Computed values

Task: estimate the PBEsol result for Fe3Co (Cmmm) (+0.8% uniaxial strain along [100]).
Answer: atomic volume 11.0 Å³/atom

Task: estimate the r²SCAN result for CrFe2Al (Fm-3m) (remark: doubtful).
Answer: atomic volume 12.1 Å³/atom

Q: What does PBE give for HfSnS4 (Cmmm) (at 0.5 GPa)?
A: The atomic volume is 23.2 Å³/atom.

Task: estimate the PBEsol result for NbTaCSi (R3m) (at 2.5 GPa).
Answer: atomic volume 13.7 Å³/atom

Task: estimate the r²SCAN result for Al₄NPAs₂ (Cm, monoclinic).
Answer: atomic volume 18.5 Å³/atom

Q: What does TPSS give for MnV (Pm3̄m, cubic)?
A: The atomic volume is 11.6 Å³/atom.
In the lab, it shows a volume of 12.19 Å³/atom (diffraction).

Q: What does PBE give for orthorhombic iron(II) disulfide (+1.6% axial strain in the [001] direction)?
A: The atomic volume is 13.7 Å³/atom.
Experiment gives unstrained FeS2 (Pnnm) a volume of 13.61 Å³/atom (diffraction).

Q: What does PET-OMat-S (machine-learned potential) give for TaLaSe₄ (Cmc2₁, orthorhombic)?
A: The atomic volume is 26.8 Å³/atom.

Q: What does SevenNet-l3i5 (machine-learned potential) give for InBSF₄ (F4̄3m, cubic)?
A: The atomic volume is 13.8 Å³/atom.

Q: What does r²SCAN give for triiron silicide (Fe₃Si) (Pm3̄m, cubic)?
A: The atomic volume is 11.6 Å³/atom.
When Fe3Si (Fm-3m) is measured, the volume is 11.24 Å³/atom (diffraction).

Task: estimate the AM05 result for barium zirconate (BaZrO₃) (P4mm, tetragonal) (at a pressure of 8 GPa).
Answer: atomic volume 14.1 Å³/atom
When BaZrO3 (Pm-3m) at ambient pressure is measured, the volume is 14.73 Å³/atom (diffraction).

Task: estimate the rigid-ion Morse (force field) result for SnSiO₄ (P2₁, monoclinic) (+3.6% axial strain in the [100] direction) (remark: doubtful: it relaxed to a cell whose proportions differ from the given one's by over 8%).
Answer: atomic volume 15.1 Å³/atom

Task: estimate the PBE+U result for Ni3Bi2PtO8 (P-1).
Answer: atomic volume 12.9 Å³/atom

Q: What does MACE-MPA-0 (machine-learned potential) give for MoTi₂N₃ (P3̄m1, trigonal)?
A: The atomic volume is 9.8 Å³/atom.

Task: estimate the PBEsol result for PbSiGe₂ (P4̄m2, tetragonal) (under biaxial strain of -0.5% in the (001) plane).
Answer: atomic volume 25.7 Å³/atom

Task: estimate the PET-OMAD-S (machine-learned potential) result for MgPbZr2S6 (Pmm2) (+1% biaxial strain in the (100) plane).
Answer: atomic volume 27.5 Å³/atom

Task: estimate the PBEsol result for Hg₂STe (P3m1, trigonal).
Answer: atomic volume 29.9 Å³/atom

Task: estimate the PET-OMat-S (machine-learned potential) result for orthorhombic SnAg₃ (+1.5% axial strain in the [100] direction).
Answer: atomic volume 19.5 Å³/atom
As measured, unstrained SnAg3 (Pmmn) has a volume of 18.49 Å³/atom (diffraction).

Q: What does PET-MAD-S 1.6 (machine-learned potential) give for ZrNiAl (P-62m)?
A: The atomic volume is 15.9 Å³/atom.

Task: estimate the MACE-MPA-0+D3(BJ) (machine-learned potential) result for CdSb (Pbca) (+0.75% biaxial strain in the (001) plane).
Answer: atomic volume 29.0 Å³/atom
Experimentally, unstrained CdSb (Pbca) has a volume of 28.46 Å³/atom (diffraction).

Q: What does PBEsol give for Sn6SSe2Te3 (C2/m) (-1% biaxial strain in the (001) plane)?
A: The atomic volume is 27.9 Å³/atom.

Task: estimate the PBEsol result for GaSc₂N₃ (P3̄m1, trigonal).
Answer: atomic volume 10.6 Å³/atom

Task: estimate the PBE+D3(BJ) result for Ta₂Hf₃S₆Se₄ (P3m1, trigonal) (under biaxial strain of -1.2% in the (0001) plane).
Answer: atomic volume 20.9 Å³/atom

Q: What does PBEsol give for Sn9Si (R3m)?
A: The atomic volume is 33.3 Å³/atom.